MnAlGe (P4/nmm): theory against experiment

### Band gap
| source | value | notes |
|---|---|---|
| PBE | 0.42 eV | calculated |
| expt. | 0 eV | metallic, no gap |

### Net moment
| source | value | notes |
|---|---|---|
| PBE | 0 μB/atom | calculated |
| expt. | 0.567 μB | saturation moment per atom, Cu2Sb type, spontaneous moment |

### Density
| source | value | notes |
|---|---|---|
| PBE | 6.44 g/cm³ | calculated |
| expt. | 5.65 g/cm³ | tetragonal |